DFT results

When S (Fddd) at ambient pressure is measured, the band gap is 2.6 eV (300 K). With DFT (LDA), we obtain for S [C2/c] (at 1.5 GPa) a calculated band gap of 1.39 eV.

Calculations on ilmenite-type calcium metastannate (+2.25% [0001]/[1-100] shear strain) with DFT (r2SCAN) yield an energy relative to the unstrained cell of 1.282 meV/atom and a shear stress of 1.349 GPa.

Calculations on Pt4Cu3Al [I4/mmm] (ε_biax = -2% in the (001) plane) with AM05 yield a density of states within about 0.2 eV of the Fermi level of 0.420 states/eV per atom.

With rVV10, we obtain for CdI2-type nickel(IV) oxide (remark: doubtful: it relaxed to a cell whose proportions differ from the given one's by over 8%) a volume of 10.0 Å³/atom.

Experiment gives unstrained CaSiO3 (P-1) a volume of 13.26 Å³/atom (diffraction). Calculations on cubic monocalcium silicate perovskite (ε_biax = -1.5% in the (001) plane) with DFT-PBEsol yield a volume of 8.9 Å³/atom.

With PET-MAD-S 1.6 (machine-learned potential), we obtain for Nb4PbGaC2 [P-6m2] a shear modulus (Hill average) of 70.37 GPa, a Young's modulus (Hill average) of 182.7 GPa, an elastic constant C11 of 232.8 GPa, an elastic constant C12 of 94.39 GPa, an elastic constant C13 of 118.1 GPa and an elastic constant C33 of 231.2 GPa.

Calculations on pyrite-type GeN2 (ε_biax = -1% in the (001) plane) with G0W0+BSE yield a binding energy of the lowest direct exciton of 0.289 eV and a refractive index at 589 nm with excitons of 2.579.

With DFT-PBEsol, we obtain for MgCuZn2Se4 [I-42m] (uniaxial strain ∥ [100]: +2%) an energy relative to the unstrained cell of 0.677 meV/atom and a uniaxial stress, positive in tension of 0.454 GPa.

With HSE06+D3, we obtain for In7GaSe5S3 [P3m1] (pressure: 4.5 GPa) a calculated smallest direct gap of 1.352 eV.

With hybrid DFT (HSE06), we obtain for Ba2Au5Sb2As [P-4m2] a calculated band gap of 0.00 eV.

With AM05, we obtain for HgMg4Se2Te3 [R3m] a hole mass (harmonic mean over directions) of 0.274 m_e.

Calculations on W2Si3 [C2/m] with DFT-PBEsol yield a density of states within about 0.2 eV of the Fermi level of 0.488 states/eV per atom.